Calculated properties

Fe5Co2Ni (Cmm2, orthorhombic), -2% uniaxial strain along [100] by PET-OMat-S (machine-learned potential) => volume 11.4 Å³ per atom
Au2TeBr6 (R-3, rhombohedral) by rev-vdW-DF2 (remark: doubtful) => volume 29.4 Å³ per atom
In3AlAs2Sb2 (P3m1, trigonal) by PBEsol => volume 29.9 Å³ per atom
Y3FeMg5 (P-62m, hexagonal) by HSE06 (remark: not the ground state) => volume 25.4 Å³ per atom
HfTi2PdNi3P4 (Pm, monoclinic), +1% biaxial strain in the (001) plane by r²SCAN => volume 14.3 Å³ per atom
1T-TiSeS by rev-vdW-DF2 => volume 20.2 Å³ per atom
In5GaN3As3 (P3m1, trigonal), at 10 GPa by PBEsol => volume 15.5 Å³ per atom
CF3I (Cmce, orthorhombic), at 1 GPa by r2SCAN+rVV10 => volume 18.0 Å³ per atom
InSbSe3 (P3m1) by r2SCAN+D3(BJ) => volume 26.4 Å³ per atom
In2AsPS6 (Pmmn, orthorhombic) by optPBE-vdW => volume 26.2 Å³ per atom
VMoCl6 (R-3) by PBEsol => volume 21.0 Å³ per atom
Zn2P2O7 (P2_1/c, monoclinic) by MACE-MPA-0 (machine-learned potential) => volume 11.4 Å³ per atom; vs observed: Zn2P2O7 (C2/c): volume 10.96 Å³/atom (diffraction)
PbCd3S4 (Pm) by TM (remark: doubtful: it relaxed to a cell whose proportions differ from the given one's by over 8%) => volume 25.9 Å³ per atom
TaNi2Al2Ge (I4/mmm) by PBEsol => volume 13.2 Å³ per atom
Ba4CuAgIn2O8 (I4/mmm, tetragonal) by r²SCAN => volume 19.1 Å³ per atom
MgPd5In2 (I4/mmm, tetragonal) by PBEsol => volume 16.1 Å³ per atom
TaRuCoGa (F-43m, cubic), -1% biaxial strain in the (111) plane by PET-OMat-S (machine-learned potential) => volume 14.0 Å³ per atom
CuHg2GaSe3S (Cm), Cm order with 67% unlike pairs by MACE-MPA-0 (machine-learned potential) => volume 25.7 Å³ per atom
V2PdAg (P4/mmm, tetragonal) by MS1 => volume 14.3 Å³ per atom
In3BP4 (Imm2), -1.2% biaxial strain in the (001) plane by r²SCAN => volume 22.6 Å³ per atom
AgAu3O4 (P-1, triclinic), P-1 order with 57% unlike pairs by r²SCAN => volume 15.5 Å³ per atom
C12H10Cl2HgN2O4 (P-1, triclinic), -4.5% biaxial strain in the (001) plane by r2SCAN+D3(BJ) => volume 10.4 Å³ per atom; vs observed: unstrained C12H10Cl2HgN2O4 (P-1): volume 11.63 Å³/atom (298 K, diffraction)
Zr3Pd4P4 (I-42m) by r²SCAN => volume 17.3 Å³ per atom
Ga5P2As3 (I-4m2, tetragonal) by PBEsol => volume 21.6 Å³ per atom